DFT results

PBE0 run on rock-salt EuSe in Fm-3m finished: ΔHf = -2.26 eV atom⁻¹; vs measured: formation enthalpy = -392.4 kJ/mol (rock-salt, 298 K)
r²SCAN0 run on Ba₂V₂Te₂O₁₁ in P2₁/m finished: ΔHf = -2.34 eV atom⁻¹
vdW-DF3-opt2 run on EuCd₂P₂ in P3̄m1 finished: ΔHf = -0.64 eV atom⁻¹
PBEsol run on ScCl₃ in R3̄ finished: ΔHf = -2.21 eV atom⁻¹; vs measured: formation enthalpy = -930 kJ/mol (298 K, thermochemical tables)
HSEsol run on CoPdO₂ delafossite finished: ΔHf = -1.12 eV atom⁻¹
HSE06 run on Tl₆SI₄ in P4/mnc finished: ΔHf = -0.65 eV atom⁻¹; vs measured: formation enthalpy = -595.1 kJ/mol (298 K, EMF)
LDA run on Zr₅Pb₃ in P6₃/mcm finished: ΔHf = -0.35 eV atom⁻¹; vs measured: formation enthalpy = -404 kJ/mol (give or take 0.032, by direct synthesis calorimetry)
r²SCAN+rVV10 run on tiemannite (HgSe) finished: ΔHf = -0.23 eV atom⁻¹; vs measured: formation enthalpy = -46 kJ/mol (298 K, thermochemical tables)